Calculated properties

formula & symmetry & case & method & result & lab value \\
\hline
ZrTaNbSi6 & P2 & - & PET-OMAD-S (machine-learned potential) & Hill-averaged shear modulus GH 108.3 GPa; polycrystalline Young's modulus (Hill) 262.8 GPa; Hill-averaged Poisson ratio 0.214; longitudinal wave speed cL in a polycrystal 6.715 km/s; transverse sound velocity vt of the polycrystalline aggregate 4.051 km/s; Debye characteristic temperature from elastic data 541.6 K & - \\
Cr3CoS4Br4 & - & freestanding sheet, uniaxial strain εxx = +2.4%, x ∥ shortest lattice vector & PBEsol & lattice parameter a 4.704 angstrom; cell length b 6.873 angstrom; ⟨dNN⟩ 2.345 angstrom; thickness d from the bottommost to the topmost atom 5.534 angstrom; shortest Br nearest-neighbour distance 2.402 angstrom; largest Br–ligand distance in the first coordination shell 2.487 angstrom & - \\
ordered Ge0.5Si0.5O2 & Cmmm & - & LDA & volume 8.4 Å3/atom & - \\
ordered GeS1.25Te0.75 & Pm & - & PBE+D3(BJ) & average Ge-site bond length (first coordination sphere) 2.497 angstrom & - \\
Fe4MnO8 & C2/m & - & r2SCAN & magnetization M 0.23 μB/atom & - \\
HfSiO4 (hafnium orthosilicate) & R-3m & - & PBEsol & E_form -2.58 eV per atom & HfSiO4 (I41/amd): formation enthalpy = -2050 kJ/mol (powder, 298 K, drop solution calorimetry) \\
Na2Sn2O3 & R-3m & - & r2SCAN & calculated minimum direct band gap 1.702 eV & - \\
KYAg8 & C2/m & biaxial ε∥ = -4.5%, (001) plane & r2SCAN & DOS near EF (about ±0.2 eV) 0.345 states/eV per atom & - \\
Zr2TiMoSe8 & P2/m & -3% uniaxial strain along [010] & PBE+D3(BJ) & strain energy per atom 6.587 meV/atom; uniaxial normal stress (compression negative) -3.276 GPa & - \\
WC-type niobium mononitride & - & - & TPSS & DOS near EF (about ±0.2 eV) 0.106 states/eV per atom & - \\
HfSSe & P3m1 & -1% biaxial strain in the (0001) plane & PET-OMAD-S+D3(BJ) (machine-learned potential) & volume 21.1 Å3/atom & - \\
ordered Ga0.75Al0.25As & Pc & - & GFN1-xTB (tight binding) & volume 23.4 Å3/atom & - \\
Al2NP & P4/mmm & - & PET-MAD-S 1.6 (machine-learned potential) & Hill-averaged shear modulus GH 112.3 GPa; polycrystalline Young's modulus (Hill) 273.6 GPa; elastic modulus C11 314.9 GPa; elastic modulus C12 75.62 GPa; elastic modulus C13 89.12 GPa; elastic modulus C33 320.4 GPa & - \\
Zn5HgS6 & P3m1 & - & RPBE & calculated VBM–CBM gap 1.39 eV & - \\
Li2VSe2 & P-4m2 & - & PET-OMat-S (machine-learned potential) & compression modulus 29 GPa & - \\
4H-SiC & P63mc & - & HSE06@PBE & calculated VBM–CBM gap 3.17 eV & band gap = 3.26 eV (4H, below 5 K) \\